{"formula": "Au₃Rb₂KSb₂", "sg": "R3̄m, #166", "case": "point defect V_Au⁰, 32-site supercell", "xc": "PBEsol", "average displacement of first-nearest-neighbor atoms away from the defect site [angstrom]": 0.327, "largest atomic shift in the host crystal [angstrom]": 0.514}
{"formula": "GaBAsSb", "sg": "R3m, #160", "case": "(112̄0) slab, 7.7 Å slab", "xc": "PBEsol", "average distance from each atom to its closest neighbor [angstrom]": 2.190, "distance between the top and bottom atomic planes of the slab [angstrom]": 6.616, "separation of the closest pair of atoms [angstrom]": 2.010}
{"formula": "antiperovskite Ca3PbO", "sg": "Pm-3m", "xc": "PBEsol", "D_calc [g/cc]": 5.144, "average distance from each atom to its closest neighbor [angstrom]": 2.601, "cell parameter a [angstrom]": 4.804, "mean interatomic distance between calcium and its 2 nearest neighbouring atoms [angstrom]": 2.402, "observed": "a = 4.847 Å (diffraction)"}
{"formula": "ordered Ga₀.₂₅Al₀.₇₅As₀.₇₅Sb₀.₂₅", "sg": "R3m, #160", "case": "point defect As_Al⁰, 32-atom supercell, referenced to the pure elements", "xc": "PBEsol", "E_form [eV]": 1.85}
{"formula": "MgO", "sg": "Fm-3m", "xc": "MACE-MPA-0 (machine-learned potential)", "polycrystalline longitudinal sound velocity [km s⁻¹]": 9.299, "vt (polycrystal) [km s⁻¹]": 5.739, "Debye temperature from elastic constants [K]": 885.6, "observed": "longitudinal speed of sound = 9.32 km/s (293 K), transverse speed of sound = 6.03 km/s, Debye temperature = 950 K (calorimetric, from low-temperature heat capacity)"}
{"formula": "LaTiGe2", "sg": "Cmcm", "case": "(001) surface, 6.2 Å film", "xc": "PBEsol", "calculated VBM–CBM gap [eV]": 0.00}
{"formula": "ordered Zr₀.₇₅Ti₀.₂₅N", "sg": "R3̄m, #166", "case": "point defect Sc_Zr (site 2 of 2), on 1 of 12 sublattice sites", "xc": "PBE", "near-Fermi-level density of states (DOS, window half-width ≈ 0.4 eV) [states/eV per atom]": 0.350}
{"formula": "Si₂CGe", "sg": "P3m1, #156", "case": "(112̄0) slab, 6.9 Å slab", "xc": "optB88-vdW", "remark": "doubtful: it includes the strain energy of another functional's geometry", "surface formation energy [J/m²]": 0.45}
{"formula": "Nb₂CO", "sg": "P6̄m2, #187", "case": "(112̄0) slab, 9.0 Å slab", "xc": "PBE", "average distance from each atom to its closest neighbor [angstrom]": 2.176, "distance between the top and bottom atomic planes of the slab [angstrom]": 7.283, "separation of the closest pair of atoms [angstrom]": 2.058}
{"formula": "Al3As2Sb", "sg": "P3m1", "case": "Se substituting for Sb (site 1 of 2), 16.7% Se", "xc": "PBE", "cell parameter a [angstrom]": 4.143, "cell parameter along the c axis [angstrom]": 20.56, "⟨d⟩ from the doped site to its 4 NNs [angstrom]": 2.579, "volume change per atom [%]": -0.859}
{"formula": "ordered Bi₂Se₁.₅Te₁.₅", "sg": "P2/m, #10", "case": "two-dimensional structure, 1-layer-thick film", "xc": "HSE06", "VBM depth below vacuum [eV]": 5.97}
{"formula": "LaFe4P12", "sg": "Im-3", "case": "neutral P vacancy, 34-atom cell, from the pure elements", "xc": "PBEsol", "E_form [eV]": 3.38}